{"compound": "ZnBeS₂", "space_group": "#122", "system": "temperature: 300", "method": "r2SCAN+rVV10", "r2SCAN BTE lattice thermal conductivity along c at 300 K [W/(m·K)]": 22.00}
{"compound": "La₂ScGaO₆", "space_group": "#14", "system": "temperature: 300", "method": "r2SCAN", "r2SCAN BTE lattice thermal conductivity along c at 300 K [W/(m·K)]": 4.84}
{"compound": "Ag3Au3Ta2Te8", "space_group": "R3m", "system": "temperature: 300", "method": "r2SCAN+rVV10", "r2SCAN BTE lattice thermal conductivity along c at 300 K [W/(m·K)]": 1.48}
{"compound": "RbGaSb4", "space_group": "Pnma", "system": "temperature: 300", "method": "r2SCAN+rVV10", "r2SCAN BTE lattice thermal conductivity along c at 300 K [W/(m·K)]": 0.73}
{"compound": "K₄SnSi₇As₁₂", "space_group": "#15", "system": "temperature: 300", "method": "r2SCAN", "r2SCAN BTE lattice thermal conductivity along c at 300 K [W/(m·K)]": 0.42}
{"compound": "Cs3TaTe2S2", "space_group": "Pnma", "system": "temperature: 300", "method": "r2SCAN+rVV10", "r2SCAN BTE lattice thermal conductivity along c at 300 K [W/(m·K)]": 0.21}
{"compound": "GaAl₄P₅", "space_group": "#36", "system": "temperature: 300, grain: 20", "method": "r2SCAN+rVV10", "r2SCAN BTE lattice thermal conductivity along c at 300 K [W/(m·K)]": 44.64}
{"compound": "AlS", "space_group": "R-3m", "system": "temperature: 300", "method": "r2SCAN+rVV10", "r2SCAN BTE lattice thermal conductivity along c at 300 K [W/(m·K)]": 2.99}
{"compound": "α-Mg₃Sb₂", "system": "temperature: 300", "observed": "thermal conductivity = 1.4 W/(m K) (300 K, lattice part, p-type, approximate)", "method": "r2SCAN", "r2SCAN BTE lattice thermal conductivity along c at 300 K [W/(m·K)]": 1.40}
{"compound": "majindeite (Mg₂Mo₃O₈)", "system": "temperature: 300", "method": "r2SCAN", "r2SCAN BTE lattice thermal conductivity along c at 300 K [W/(m·K)]": 12.12}
{"compound": "AlSi₂ON₃", "space_group": "#11", "system": "temperature: 300, grain: 20", "method": "r2SCAN", "r2SCAN BTE lattice thermal conductivity along c at 300 K [W/(m·K)]": 80.81}
{"compound": "ZnPt₃O₇", "space_group": "#148", "system": "temperature: 300", "method": "r2SCAN", "r2SCAN BTE lattice thermal conductivity along c at 300 K [W/(m·K)]": 7.78}
{"compound": "BeAlAsTe", "space_group": "R3m", "system": "temperature: 300, grain: 20", "method": "r2SCAN", "r2SCAN BTE lattice thermal conductivity along c at 300 K [W/(m·K)]": 46.70}
{"compound": "TiGe₃O₈", "space_group": "#65", "system": "temperature: 300", "method": "r2SCAN", "r2SCAN BTE lattice thermal conductivity along c at 300 K [W/(m·K)]": 29.27}
{"compound": "RbWSbO₆", "space_group": "#46", "system": "temperature: 300", "method": "r2SCAN", "r2SCAN BTE lattice thermal conductivity along c at 300 K [W/(m·K)]": 1.88}
{"compound": "AlSiCN", "space_group": "P3m1", "system": "temperature: 300", "method": "r2SCAN", "r2SCAN BTE lattice thermal conductivity along c at 300 K [W/(m·K)]": 227.04}
{"compound": "Mg3HgPo4", "space_group": "P-43m", "system": "temperature: 300", "method": "r2SCAN+rVV10", "r2SCAN BTE lattice thermal conductivity along c at 300 K [W/(m·K)]": 0.80}
{"compound": "SiTe2", "space_group": "P21/c", "system": "temperature: 300", "method": "r2SCAN+rVV10", "r2SCAN BTE lattice thermal conductivity along c at 300 K [W/(m·K)]": 1.97}
{"compound": "Be₅Se₄S", "space_group": "#119", "system": "temperature: 300", "method": "r2SCAN+rVV10", "r2SCAN BTE lattice thermal conductivity along c at 300 K [W/(m·K)]": 39.62, "relative increase in κ_ph at T = 300 K with all elements monoisotopic (r²SCAN including dispersion forces) [%]": 55.5}
{"compound": "Cu₃In₉Se₁₄", "space_group": "#1", "system": "temperature: 300", "method": "r2SCAN", "r2SCAN BTE lattice thermal conductivity along c at 300 K [W/(m·K)]": 0.75}
{"compound": "Cu₃HfTe₃I", "space_group": "#160", "system": "temperature: 300", "method": "r2SCAN+rVV10", "r2SCAN BTE lattice thermal conductivity along c at 300 K [W/(m·K)]": 1.38}
{"compound": "GeTe₂O₈", "space_group": "#12", "system": "temperature: 300", "method": "r2SCAN+rVV10", "r2SCAN BTE lattice thermal conductivity along c at 300 K [W/(m·K)]": 3.84}
{"compound": "NaTaO₂", "space_group": "#194", "system": "temperature: 300", "method": "r2SCAN", "r2SCAN BTE lattice thermal conductivity along c at 300 K [W/(m·K)]": 7.11}
{"compound": "β-Y₂Si₂O₇", "system": "temperature: 300", "observed": "thermal conductivity = 6.3 W/(m K) (polycrystal, 295 K, steady-state thermoreflectance)", "method": "r2SCAN", "r2SCAN BTE lattice thermal conductivity along c at 300 K [W/(m·K)]": 8.38, "κ_lat/α_linear (r2SCAN, 300 K) [MW/m]": 4.95}
{"compound": "SnGeTeS", "space_group": "R3m", "system": "temperature: 300", "method": "r2SCAN+rVV10", "r2SCAN BTE lattice thermal conductivity along c at 300 K [W/(m·K)]": 1.16}
{"compound": "LiBeAlO₃", "space_group": "#160", "system": "temperature: 300, grain: 20", "method": "r2SCAN", "r2SCAN BTE lattice thermal conductivity along c at 300 K [W/(m·K)]": 9.88}
{"compound": "AlBO3", "space_group": "P6322", "system": "temperature: 300", "method": "r2SCAN", "r2SCAN BTE lattice thermal conductivity along c at 300 K [W/(m·K)]": 31.04}
{"compound": "BaCdO₂", "space_group": "#62", "system": "temperature: 300", "method": "r2SCAN", "r2SCAN BTE lattice thermal conductivity along c at 300 K [W/(m·K)]": 3.43}
{"compound": "BeAl₂SiN₄", "space_group": "#82", "system": "temperature: 300, grain: 20", "method": "r2SCAN", "r2SCAN BTE lattice thermal conductivity along c at 300 K [W/(m·K)]": 123.28}
{"compound": "Cu₂BeSiSe₄", "space_group": "#121", "system": "temperature: 300", "method": "r2SCAN", "r2SCAN BTE lattice thermal conductivity along c at 300 K [W/(m·K)]": 6.58}
{"compound": "CuAu₂NbTeSe₃", "space_group": "#8", "system": "temperature: 300", "method": "r2SCAN", "r2SCAN BTE lattice thermal conductivity along c at 300 K [W/(m·K)]": 1.45}
{"compound": "ZnRh₂Se₄", "space_group": "#227", "system": "temperature: 300", "method": "r2SCAN+rVV10", "r2SCAN BTE lattice thermal conductivity along c at 300 K [W/(m·K)]": 14.87}